Computed values

rock-salt CrN | PET-OMat-S (machine-learned potential) (remark: not the ground state) | polycrystalline shear modulus in the Voigt-Reuss-Hill approximation: 136.0 GPa | modulus of elasticity (Hill average): 332.8 GPa | single-crystal elastic constant C11: 452.6 GPa | single-crystal elastic constant C12: 74.10 GPa | single-crystal elastic constant C44: 108.8 GPa | Voigt-Reuss-Hill Poisson ratio ν$_{VRH}$: 0.223; vs expt.: Young's modulus = 400 GPa (B1-NaCl); CrN (Fm-3m): C11 = 540 GPa (film, X-ray diffraction strain analysis of a polycrystalline coating), Poisson's ratio = 0.22 (film)
orthorhombic VNbS$_{4}$ (space group Cmmm), under an applied pressure of 4 GPa | GGA-PBEsol | cell parameter a: 8.138 Å | cell length b: 8.197 Å | unit-cell parameter c: 3.174 Å | volumetric mass density: 4.268 g cm⁻³ | average nearest-neighbor distance: 2.306 Å | minimum first-shell coordination distance d$_{min}$ of Nb: 2.383 Å
trigonal Sc$_{3}$AlN$_{4}$ (space group P3m1), at the lattice parameters of In$_{3}$AlN$_{4}$ | GGA-PBE | average nearest-neighbor distance: 2.072 Å | mean distance d$_{avg}$ of the 4 nearest atoms from the Sc site: 2.147 Å
rhombohedral InGaO$_{3}$ (space group R3c) | MACE-MPA-0 (machine-learned potential) | mean atomic volume: 11.4 Å^3/atom; vs expt.: InGaO3 (P63/mmc): volume = 11.42 Å³/atom (diffraction)
orthorhombic MnFePtCo$_{5}$ (space group Pmmm) | GGA-PBE | first-shell Pt bond distance (max.): 2.617 Å
tetragonal Sr$_{2}$AlBiO$_{6}$ (space group P4/mmm) | r2SCAN meta-GGA | formation energy from the elements: -2.43 eV per atom
Pt$_{2}$SSe$_{3}$, 2D form | GGA-PBEsol (remark: doubtful) | IP: 5.95 eV
rhombohedral SnSb$_{2}$Te$_{4}$ (space group R$\bar{3}$m) | rev-vdW-DF2 | cell parameter a: 4.365 Å | unit-cell parameter c: 41.55 Å | volumetric mass density: 6.340 g cm⁻³ | average nearest-neighbor distance: 3.083 Å | minimum first-shell coordination distance d$_{min}$ of Te: 3.029 Å | first-shell Te bond distance (max.): 3.202 Å; vs expt.: a = 4.298, c = 41.43 Å (powder, synchrotron X-ray diffraction), density = 6.493 g/cm³ (trigonal, calculated from lattice parameters)
PtPdSe$_{2}$S$_{2}$, 2D form, uniaxially strained by +0.5% along a shortest lattice vector | PBEsol+SOC (remark: doubtful) | IP: 5.69 eV
rutile SnO2 (space group P42/mnm), +2% biaxial strain in the (001) plane, other dimensions held | MACE-MPA-0 (machine-learned potential) | E$_{strain}$: 10.47 meV atom⁻¹ | average of the two in-plane principal stresses (tension taken as positive): 6.337 GPa
monoclinic BiVAs$_{2}$Cl$_{2}$ (space group Pm) | GGA-PBE | calculated band gap E$_{g}$: 0.00 eV
orthorhombic ZrTaTi$_{2}$Si$_{4}$ (space group Cmmm) | GGA-PBEsol | mean atomic volume: 15.4 Å^3/atom
VMnAlC (space group P-3m1), P3m1 order with 0% unlike pairs | MACE-MPA-0 (machine-learned potential) | mean atomic volume: 11.4 Å^3/atom
monoclinic Co$_{2}$GeSi (space group P2$_{1}$/m) | PET-OMat-S (machine-learned potential) | mean atomic volume: 12.5 Å^3/atom
tetragonal GaBi (space group P4/nmm), at the lattice parameters of InBi | GGA-PBEsol | density of states N(E) averaged over approximately E$_{F}$ ± 0.4 eV: 0.435 states/eV per atom | Drude ħω_p (rms average over x, y and z): 3.806 eV | bare in-plane plasma frequency ω$_{p}$,ab: 4.101 eV | Drude ħω_p (c-axis component): 3.133 eV | ρ$_{0λ}$ averaged over transport directions: 26.63 10⁻¹⁶ Ω m² | resistivity–mean free path product in the basal plane: 24.27 10⁻¹⁶ Ω m²
rhombohedral WReS$_{2}$Se$_{2}$ (space group R3m) | optB88-vdW | mean atomic volume: 19.8 Å^3/atom
wurtzite SiGe | PW91 (remark: doubtful: it includes the strain energy of another functional's geometry) | ΔE (vs. P3m1 phase): 17.85 meV atom⁻¹
trigonal Cd$_{3}$MgZn$_{2}$O$_{6}$ (space group P31m) | GGA-PBEsol | mean atomic volume: 13.8 Å^3/atom
HfSn3O8 (space group P-4m2) | GGA-PBEsol | volumetric mass density: 8.100 g cm⁻³ | average nearest-neighbor distance: 2.037 Å | cell parameter a: 3.562 Å | unit-cell parameter c: 10.71 Å | mean distance d$_{avg}$ of the 4 nearest atoms from the Sn site: 2.041 Å
rhombohedral CdNiO$_{2}$ (space group R$\bar{3}$m), +1.2% equibiaxial strain in (0001) | GGA-PBE | magnetic moment: 0.00 Bohr magnetons per atom
rhombohedral Ru$_{4}$Ge$_{3}$Pb (space group R3) | HSE06 hybrid DFT (remark: doubtful: the step to a band edge, which was taken from another method's bands, may not hold here) | calculated band gap E$_{g}$: 0.46 eV
rhombohedral AlInPAs (space group R3m), +1.6% equibiaxial strain in (11$\bar{2}$0) | r2SCAN meta-GGA (remark: doubtful: it includes the strain energy of another functional's geometry) | E$_{strain}$: 11.81 meV atom⁻¹
hexagonal NbMoS$_{4}$ (space group P$\bar{6}$m2), -0.75% uniaxial strain parallel to [11$\bar{2}$0] | PBE+D3(BJ) | cell parameter a: 3.223 Å | unit-cell parameter c: 11.95 Å | volumetric mass density: 4.920 g cm⁻³ | average nearest-neighbor distance: 2.428 Å | minimum first-shell coordination distance d$_{min}$ of Nb: 2.445 Å | first-shell Nb bond distance (max.): 2.450 Å
tetragonal BaAl$_{4}$ (space group I4/mmm), +3% equibiaxial strain in (001) | PET-MAD-S 1.6 (machine-learned potential) (remark: without LO-TO splitting) | maximum zone-center phonon frequency (no LO-TO splitting): 311 1/cm